Simulation summary

Task: estimate the GGA-PBEsol result for Hf₃ZrIn₃ (0001) (space group P6₃/m, No. 176) (film 10.0 angstroms in thickness).
Answer: density of states within about 0.2 eV of the Fermi level 1.097 states/eV per atom

Task: estimate the r²SCAN result for Ni (nickel) (space group R3̄m, No. 166).
Answer: density of states within about 0.2 eV of the Fermi level 1.066 states/eV per atom, mean Fermi velocity 3.067 10⁵ m/s, spin polarisation near the Fermi level -72.96 % and largest spin moment on one atom 0.799 μB
In experiments on Ni (Fm-3m), the ordered moment is 0.62 μB (for Ni, neutron scattering).

Q: What does vdW-DF2 give for the (100) surface of LaCu2P2 (space group P4/nmm) (8.4 Å film)?
A: The density of states within about 0.2 eV of the Fermi level is 0.231 states/eV per atom.

Q: What does r²SCAN give for the (010) surface of Ti2NbMo3 (space group Amm2) (4.4 Å film) (remark: doubtful)?
A: The density of states within about 0.2 eV of the Fermi level is 1.288 states/eV per atom.

Q: What does GGA-PBEsol give for the (110) surface of MgHfPt2Bi2 (space group I-42d) (9.1 Å film)?
A: The density of states within about 0.2 eV of the Fermi level is 0.264 states/eV per atom.

Q: What does N12 give for Sr₃Mg₂Au₃Sn (010) (space group Amm2, No. 38) (film 13.5 angstroms in thickness)?
A: The density of states within about 0.2 eV of the Fermi level is 0.621 states/eV per atom.

Task: estimate the HSE result for VGeSb (100) (space group P4/nmm, No. 129) (film 9.0 angstroms in thickness).
Answer: density of states within about 0.2 eV of the Fermi level 0.264 states/eV per atom, spin polarisation near the Fermi level -75.65 % and largest spin moment on one atom 1.962 μB

Q: What does HSE give for TiAuZn₂ (110) (space group F4̄3m, No. 216) (film 11.0 angstroms in thickness)?
A: The density of states within about 0.2 eV of the Fermi level is 0.259 states/eV per atom.

Q: What does GGA-PBEsol give for Ba₃Pt₇Ga₂ (100) (space group C2/m, No. 12) (film 9.2 angstroms in thickness)?
A: The density of states within about 0.2 eV of the Fermi level is 0.483 states/eV per atom.

Q: What does HSE give for Hf₂PdCu₂ (101) (space group P4/mbm, No. 127) (film 12.3 angstroms in thickness)?
A: The density of states within about 0.2 eV of the Fermi level is 0.585 states/eV per atom.

Task: estimate the r²SCAN+rVV10 result for Sc₅Pd₄Zn (101) (space group P4/mmm, No. 123) (film 9.6 angstroms in thickness).
Answer: density of states within about 0.2 eV of the Fermi level 0.705 states/eV per atom

Q: What does HSE give for a (010) slab of RuSnSe (approximately 9 Å thick, indexed in the ordered unit cell, with S on the outermost Se sites)?
A: The density of states within about 0.2 eV of the Fermi level is 0.401 states/eV per atom.

Q: What does r²SCAN give for Cu₃GeO₄ (010) (space group Pmn2₁, No. 31) (film 10.9 angstroms in thickness) (remark: doubtful: the average over energy may be far from the value at the Fermi level itself, and can even change the other way)?
A: The density of states within about 0.2 eV of the Fermi level is 0.329 states/eV per atom.

Q: What does GGA-PBEsol give for the (101) surface of Zr3Fe2Au (space group P4/mmm) (5.9 Å film)?
A: The density of states within about 0.2 eV of the Fermi level is 1.035 states/eV per atom and the spin polarisation near the Fermi level is 6.55 %.

Task: estimate the PBEsol+SOC result for NpH₂ (neptunium dihydride) (space group Fm3̄m, No. 225) (remark: not the ground state; doubtful: differences from other cells or methods may come from unequal k-meshes, smearings or other settings).
Answer: density of states within about 0.2 eV of the Fermi level 1.442 states/eV per atom, largest spin moment on one atom 3.148 μB and largest orbital moment on one atom, in size 2.874 μB

Task: estimate the r²SCAN result for Sc₂TiZn₆ (101̄0) (space group P6/mmm, No. 191) (film 6.4 angstroms in thickness).
Answer: density of states within about 0.2 eV of the Fermi level 0.569 states/eV per atom and largest spin moment on one atom 1.369 μB

Task: estimate the r²SCAN result for the (100) surface of CaCoSi (space group P4/nmm) (13.5 Å film).
Answer: density of states within about 0.2 eV of the Fermi level 0.734 states/eV per atom

Q: What does GGA-PBEsol give for Ti₅Si (space group Cmmm, No. 65) (remark: doubtful: it relaxed to a cell whose proportions differ from the given one's by over 8%)?
A: The density of states within about 0.2 eV of the Fermi level is 1.348 states/eV per atom.

Task: estimate the HSE result for a (001) slab of CaIn₂Ir₄Ge₄ (approximately 13 Å thick, indexed in the ordered unit cell, with Sn on the outermost Ge sites).
Answer: density of states within about 0.2 eV of the Fermi level 0.350 states/eV per atom

Task: estimate the r²SCAN result for the (11-20) surface of Hf3N (space group P6322) (13.8 Å film).
Answer: density of states within about 0.2 eV of the Fermi level 0.770 states/eV per atom

Q: What does r²SCAN give for SrAgBi (112̄0) (space group R3̄m, No. 166) (film 7.5 angstroms in thickness)?
A: The density of states within about 0.2 eV of the Fermi level is 0.310 states/eV per atom.

Task: estimate the MGGAC result for SrRuRhSi₂ (100) (space group I4̄m2, No. 119) (film 8.3 angstroms in thickness).
Answer: density of states within about 0.2 eV of the Fermi level 0.446 states/eV per atom

Task: estimate the GGA-PBEsol result for NiAu₈ (001) (space group I4/mmm, No. 139) (film 4.0 angstroms in thickness) (remark: doubtful).
Answer: density of states within about 0.2 eV of the Fermi level 0.588 states/eV per atom

Task: estimate the HSE result for the (11-20) surface of LaIrAs2 (space group R-3m) (10.2 Å film).
Answer: density of states within about 0.2 eV of the Fermi level 0.256 states/eV per atom

Task: estimate the GGA-PBEsol result for MgScIrNi (110) (space group F4̄3m, No. 216) (film 8.8 angstroms in thickness).
Answer: density of states within about 0.2 eV of the Fermi level 0.434 states/eV per atom

Task: estimate the WC result for Heusler-type trimanganese silicide (remark: doubtful).
Answer: density of states within about 0.2 eV of the Fermi level 1.012 states/eV per atom, mean Fermi velocity 1.827 10⁵ m/s, spin polarisation near the Fermi level 67.24 % and largest spin moment on one atom 2.165 μB
In experiments on it, the ordered moment is 1.7 μB (DO3, for Mn, B site, neutron diffraction).

Task: estimate the r²SCAN+D3(BJ) result for a nanosheet of TaPtSe₂Te₂ (space group Pm, No. 6) (layer count 1) (remark: doubtful: the average over energy may be far from the value at the Fermi level itself, and can even change the other way).
Answer: density of states within about 0.2 eV of the Fermi level 0.559 states/eV per atom

Q: What does HSEsol give for Ru₂IrCo (112̄0) (space group P6̄m2, No. 187) (film 5.3 angstroms in thickness)?
A: The density of states within about 0.2 eV of the Fermi level is 0.508 states/eV per atom, the spin polarisation near the Fermi level is -5.23 % and the largest spin moment on one atom is 2.264 μB.

Q: What does HSE give for ordered In₀.₆Ga₀.₄Te (110) (space group I4/mmm, No. 139) (film 6.1 angstroms in thickness) (remark: doubtful: the k-mesh, or the interpolation on it, may be too coarse)?
A: The density of states within about 0.2 eV of the Fermi level is 0.317 states/eV per atom.

Task: estimate the r²SCAN result for the (10-10) surface of CaC6 (space group R-3m) (5.0 Å film) (remark: doubtful).
Answer: density of states within about 0.2 eV of the Fermi level 0.263 states/eV per atom

Q: What does HSE12 give for the (11-20) surface of InSn (space group P-6m2) (14.6 Å film)?
A: The density of states within about 0.2 eV of the Fermi level is 0.436 states/eV per atom.

Task: estimate the GGA-PBEsol result for URh₂Ge₂ (100) (space group P4/nmm, No. 129) (film 6.2 angstroms in thickness) (remark: not the ground state).
Answer: density of states within about 0.2 eV of the Fermi level 1.787 states/eV per atom and spin polarisation near the Fermi level 61.62 %